DFT results

InAl₃PAs₃ (R3m, #160) by DFT (PBE) => mean electron mass 0.09 m_e
TiCrC₂ (P4/mmm, #123) by DFT (PBE) (remark: not the ground state) => energy of formation -0.34 eV/atom
Sn₂ZnO₃ (Cmme, #67) by DFT (LDA) (remark: without LO-TO splitting) => top optical phonon 566 cm-1
ScTaO4 (Cmmm), +1.6% biaxial strain in the (001) plane by DFT (PBEsol) => lattice constant a 6.766 Å, lattice constant b 6.962 Å, lattice constant c 3.085 Å, density 6.626 g/cm³, mean distance to the nearest neighbour 2.009 Å, shortest distance from Sc to its first shell of neighbours 2.085 Å
CoPd (P-6m2), +1.2% uniaxial strain along [11-20] by DFT (PBEsol) => density of states within about 0.2 eV of the Fermi level 1.036 states/eV per atom, mean Fermi velocity 3.284 10⁵ m/s, spin polarisation near the Fermi level -73.63 %, largest spin moment on one atom 1.916 μB, energy relative to the unstrained cell 1.283 meV/atom, uniaxial stress, positive in tension 2.687 GPa; vs expt.: unstrained CoPd (alloy, Fm-3m): ordered moment = 2 μB (for Co, neutron diffuse scattering)
Ag₃SBr (Fmm2, #42) by DFT (PBEsol) => volume 21.3 Å³/atom
HfZrCN (R3m, #160), (0001) biaxial strain, ε = -3% by SevenNet-l3i5 (machine-learned potential) => volume 12.0 Å³/atom
ordered Sn₀.₅Ge₀.₅Te (P4mm, #99) by rVV10 => density of states within about 0.2 eV of the Fermi level 0.420 states/eV per atom, mean Fermi velocity 4.857 10⁵ m/s
InSbSeTe₂, two-dimensional crystal, same cell size and shape as BiSbSeTe₂ by RPBE+D3 (remark: doubtful) => electron affinity 4.30 eV
LiNbO2 (P63/mmc) by GW (G₀W₀@PBEsol) => calculated band gap 2.43 eV
Hg4SSe3 (Cm) by DFT (LDA) => bulk modulus 58 GPa
ordered PbGe₁.₅Si₁.₅ (Cm, #8) by PET-OMAD-S (machine-learned potential) => lowest optical phonon at the zone centre (negative if imaginary) 32.56 cm⁻¹
AuCuSnBi (P2/m, #10) by DFT (PBE) => lattice constant a 5.352 Å, lattice constant b 4.447 Å, lattice constant c 7.700 Å, density 10.66 g/cm³, mean distance to the nearest neighbour 2.757 Å, β of the conventional cell 90.09 °
ordered Ge₀.₂₅Si₀.₇₅ (R3m, #160) by SevenNet-0 (machine-learned potential) => volume 21.1 Å³/atom
TiV₂NbO₈ (Cmm2, #35), applied [001]–[100] shear of +3% by DFT (PBE) (remark: doubtful) => longest distance from Ti to its first shell of neighbours 2.084 Å
Zr₃Ru₂FeAs₃ (Ima2, #46) by DFT (PBE) => largest spin moment on one atom 1.950 μB
MoTe₂, two-dimensional crystal, ε_biax = -1.2% in plane by hybrid DFT (HSE06) => calculated band gap 1.66 eV
Zr₂N (P4₂/mnm, #136) by DFT (PBE) => volume 16.4 Å³/atom
LiAg₃H₄F₈ (R-3m, #166) by PBE0@PBE => calculated band gap 4.71 eV
Cs2InPBr6 (P4/mmm) by WC (remark: doubtful: it includes the strain energy of another functional's geometry) => energy of formation -1.24 eV/atom
Sr₂MgIrO₆ (Fm-3m, #225), (111) biaxial strain, ε = -1% by PET-OMat-S (machine-learned potential) => energy relative to the unstrained cell 1.990 meV/atom, mean in-plane stress, positive in tension -2.529 GPa
TiOH₂ (P4/mmm, #123) by DFT (PBE) => volume 12.6 Å³/atom
Cd₅Ga₃ (Pmmm, #47), (010)-plane biaxial strain: +3%, cell clamped out of plane by DFT (PBEsol) => mean in-plane stress, positive in tension 3.313 GPa
Ge₃C (P3m1, #156) by GFN1-xTB (tight binding) => lowest optical phonon at the zone centre (negative if imaginary) 42.43 cm⁻¹
TaTi₂Al₆ (C222, #21), under an applied pressure of 10 GPa by DFT (r2SCAN) => lattice constant a 4.866 Å, lattice constant b 8.326 Å, lattice constant c 6.837 Å, density 5.258 g/cm³, mean distance to the nearest neighbour 2.654 Å, shortest distance from Ta to its first shell of neighbours 2.667 Å
B1 KF, under an applied pressure of 8 GPa by optB88-vdW (remark: doubtful) => hole mass (harmonic mean over directions) 2.286 m_e
Na₂TaNbP₄ (C2/m, #12) by DFT (PBE) => density 4.788 g/cm³, mean distance to the nearest neighbour 2.628 Å, lattice constant a 14.77 Å, lattice constant b 3.510 Å, lattice constant c 5.988 Å, β of the conventional cell 97.40 °
NiCu5 (C2/m) by MS2 => density of states within about 0.2 eV of the Fermi level 0.420 states/eV per atom
21R-SiC, (0001) biaxial strain, ε = +1% by DFT (PBEsol) => hole mass (harmonic mean over directions) 0.616 m_e, energy relative to the unstrained cell 3.714 meV/atom, mean in-plane stress, positive in tension 5.713 GPa; vs expt.: unstrained SiC (alpha, wurtzite, P63mc): hole mass = 1 m_e (300 K)
alpha-CsPbBr₃, applied [110]–[001] shear of +4.5% by DFT (PBEsol) => hole mass (harmonic mean over directions) 0.137 m_e, energy relative to the unstrained cell 1.007 meV/atom, shear stress 0.179 GPa; vs expt.: unstrained CsPbBr3 (Pnma): hole mass = 0.26 m_e (angle-resolved photoelectron spectroscopy)
Cd2Mg2ZnTe5 (R3m) by DFT (PBEsol) => calculated band gap 1.03 eV
VTaO4 (P-4m2) by PBE+U => net moment 0.33 μB/atom